trigonal Mg4CdZnO6 (P-3m1), -2.4% strain along the [0001] axis, no transverse cell relaxation
functional: HSE06
theoretical lowest direct bandgap: 4.095 eV

orthorhombic Ga2AlB2N5 (Imm2)
functional: LDA
theoretical lowest direct bandgap: 2.940 eV

BaSrTe2 (P4/mmm)
functional: DD-r²SCANH
theoretical lowest direct bandgap: 2.855 eV

orthorhombic zinc germanium nitride, -1% axial strain in the [100] direction
functional: GLLB-SC
theoretical lowest direct bandgap: 3.074 eV
experimental value: unstrained ZnGeN2 (beta-NaFeO2-type orthorhombic, Pna21): band gap = 3.4 eV (powder, UV-vis diffuse reflectance)

InAl3SbAs3 (P3m1)
functional: PBEsol
theoretical lowest direct bandgap: 0.335 eV

trigonal BaMg2S3 (P-3m1)
functional: vdW-DF-cx
theoretical lowest direct bandgap: 2.050 eV

Mg2Zn2STe3 (Pmm2)
functional: HSE06
theoretical lowest direct bandgap: 2.133 eV

Ga2AlN2P (Imm2), +1.5% biaxial strain in the (100) plane
functional: HSE06
theoretical lowest direct bandgap: 0.923 eV
strain energy Es: 6.355 meV per atom
average in-plane stress (σxx + σyy)/2 (tensile > 0): 4.971 GPa

orthorhombic MgScNO (Pmma)
functional: DD-r²SCANH
theoretical lowest direct bandgap: 4.160 eV

KHS (I4mm)
functional: PBE0
theoretical lowest direct bandgap: 4.675 eV

rhombohedral RbK4AuSb2 (R-3m)
functional: HSE06
theoretical lowest direct bandgap: 1.751 eV

trigonal La5YO9 (P31m)
functional: r²SCAN0
theoretical lowest direct bandgap: 6.425 eV